We ran DFT-PBEsol on substitutional W on the Ti site (W(Ti)) in B11 TiAg (P4/nmm, no. 129) (site fraction 1/16) and found that its density of states within about 0.4 eV of the Fermi energy is 0.673 states/eV per atom.

When the neutral Ga vacancy (V(Ga)) in tetragonal Ba5Au2Ga (I4/mcm, no. 140) (cell size N_atoms = 32) is calculated with DFT-PBEsol, the density of states within about 0.4 eV of the Fermi energy is 1.040 states/eV per atom.

When tetragonal Ba2Mg4InGa3 (P-4m2, no. 115) is calculated with MGGAC, the density of states within about 0.4 eV of the Fermi energy is 0.584 states/eV per atom.

When the neutral Au vacancy (V(Au)) in monoclinic CaAuZn3 (C2/c, no. 15) (cell size N_atoms = 30) is calculated with optB88-vdW, the density of states within about 0.4 eV of the Fermi energy is 0.452 states/eV per atom.

We ran DFT-PBEsol on SnGe (R3m) and found that its density of states within about 0.4 eV of the Fermi energy is 0.076 states/eV per atom.

We ran LDA+SOC on hexagonal SrCaPt6Ga4 (P6/mmm, no. 191) (remark: doubtful) and found that its density of states within about 0.4 eV of the Fermi energy is 0.265 states/eV per atom.

When the neutral Ni vacancy (V(Ni)) (14-fold site) in rhombohedral Au2Ni3Sn2 (R-3m, no. 166) (cell size N_atoms = 28) is calculated with r²SCAN+rVV10, the density of states within about 0.4 eV of the Fermi energy is 0.459 states/eV per atom.

We ran HSE12s on the neutral P vacancy (V(P)) (4-fold site) in tetragonal Ca2ScRh7P3 (I-4m2, no. 119) (cell size N_atoms = 26) and found that its density of states within about 0.4 eV of the Fermi energy is 0.492 states/eV per atom.

When a neutral W self-interstitial (W(i)) in hP16-WB3 (cell size N_atoms = 48) is calculated with DFT-PBEsol, the density of states within about 0.4 eV of the Fermi energy is 0.231 states/eV per atom.

We ran DFT (LDA) on substitutional Cd on the Mg site (Cd(Mg)) (14-fold site) in tetragonal Mg3La4Ge (P4/mmm, no. 123) (site fraction 1/12) and found that its density of states within about 0.4 eV of the Fermi energy is 1.020 states/eV per atom.

When Fe substituting for Cr (14-fold site) in V4MoCr3 (Pmmm) (1 in 12) is calculated with DFT-PBEsol, the density of states within about 0.4 eV of the Fermi energy is 0.860 states/eV per atom.

When Fe3Ga (Fm-3m) is measured, the ordered moment is 1.7 μB (for Fe). We ran PBEsol+SOC on D03 Fe3Ga (Fm-3m, no. 225) and found that its density of states within about 0.4 eV of the Fermi energy is 0.986 states/eV per atom, its largest atomic spin magnetic moment is 2.360 μB and its highest atom-resolved orbital moment mL in absolute value is 0.065 μB.

When substitutional Pt on the Pd site (Pt(Pd)) in orthorhombic LaPdCuSn2 (Cmme, no. 67) (site fraction 1/6) is calculated with DFT-PBEsol, the density of states within about 0.4 eV of the Fermi energy is 0.445 states/eV per atom.

We ran DFT-HSE06 on a neutral Y-on-In antisite defect (Y(In)) (9-fold site) in trigonal Y3PdIn5 (P31m, no. 157) (cell size N_atoms = 27) and found that its density of states within about 0.4 eV of the Fermi energy is 0.368 states/eV per atom.

When triclinic Ba4PtAg2 (P-1, no. 2) is calculated with MS0, the density of states within about 0.4 eV of the Fermi energy is 0.604 states/eV per atom.

When Cd substituting for Zn in Mg5Ag2Zn (Pbam) (1 in 4) is calculated with DFT-r2SCAN, the density of states within about 0.4 eV of the Fermi energy is 0.278 states/eV per atom.